Simulation summary

dicobalt phosphide (Co<sub>2</sub>P) in Fm-3m, no. 225
functional: MACE-MPA-0 (machine-learned potential)
remark: without LO-TO splitting
ω<sub>max</sub>(Γ): 393 cm⁻¹

silicon carbide (SiC) in P-6m2, no. 187, [1-100] axis strained by +2%, remaining dimensions unchanged
functional: GFN1-xTB (tight binding)
remark: without LO-TO splitting
ω<sub>max</sub>(Γ): 840 cm⁻¹
lab value: unstrained SiC (3-layer polytype, F-43m): highest zone-centre phonon = 795 cm⁻¹ (Raman)

gallium(II) sulfide (GaS), sheet
functional: r2SCAN meta-GGA
remark: without LO-TO splitting
ω<sub>max</sub>(Γ): 374 cm⁻¹

Ag2CoAl in P4/mmm, at 2 GPa
functional: EAM (force field)
remark: without LO-TO splitting
ω<sub>max</sub>(Γ): 295 cm⁻¹

boron thiophosphate (BPS<sub>4</sub>) in I222, no. 23
functional: CHGNet 0.3.0+D3(BJ) (machine-learned potential)
remark: doubtful: it relaxed to a cell whose proportions differ from the given one's by over 8%; without LO-TO splitting
ω<sub>max</sub>(Γ): 519 cm⁻¹

HYO<sub>2</sub> in Pnma, no. 62
functional: DFT (PBEsol)
remark: without LO-TO splitting
ω<sub>max</sub>(Γ): 2815 cm⁻¹

Pb3CdSSe3 in R3m
functional: DFT (PBE)
remark: without LO-TO splitting
ω<sub>max</sub>(Γ): 203 cm⁻¹

HfZr in P-6m2, +2% biaxial strain in the (0001) plane
functional: DFT (PBE)
remark: without LO-TO splitting
ω<sub>max</sub>(Γ): 133 cm⁻¹

defect chalcopyrite mercury indium selenide, (001) biaxial strain, ε<sub>∥</sub> = +1.5%, ε<sub>⊥</sub> = 0
functional: PET-MAD-S 1.6 (machine-learned potential)
remark: without LO-TO splitting
ω<sub>max</sub>(Γ): 206 cm⁻¹

SnSi4C3Ge2 in P3m1
functional: GFN1-xTB (tight binding)
remark: without LO-TO splitting
ω<sub>max</sub>(Γ): 715 cm⁻¹

Tl2TeCl6 in Fm-3m, +2% uniaxial strain along [001]
functional: DFT-LDA
remark: without LO-TO splitting
ω<sub>max</sub>(Γ): 309 cm⁻¹

TaMo in Pm-3m, +1.8% shear strain between [001] and [110]
functional: DFT (PBE)
remark: without LO-TO splitting
ω<sub>max</sub>(Γ): 222 cm⁻¹

yttrium(III) oxide (Y<sub>2</sub>O<sub>3</sub>) in P6/mmm, no. 191
functional: DFT (PBEsol)
remark: without LO-TO splitting
ω<sub>max</sub>(Γ): 645 cm⁻¹
lab value: Y2O3 (Ia-3): highest zone-centre phonon = 592 cm⁻¹ (powder, Raman)

SnGeSTe in R3m, no. 160, under biaxial strain of -3.6% in the (0001) plane
functional: CHGNet 0.3.0 (machine-learned potential)
remark: without LO-TO splitting
ω<sub>max</sub>(Γ): 159 cm⁻¹

Li<sub>4</sub>SnO<sub>4</sub> in P-1, no. 2
functional: MACE-MPA-0 (machine-learned potential)
remark: without LO-TO splitting
ω<sub>max</sub>(Γ): 648 cm⁻¹

TaNbAl<sub>6</sub> in Cmmm, no. 65, (010) biaxial strain, ε<sub>∥</sub> = -2.25%, ε<sub>⊥</sub> = 0
functional: MACE-MPA-0 (machine-learned potential)
remark: without LO-TO splitting
ω<sub>max</sub>(Γ): 423 cm⁻¹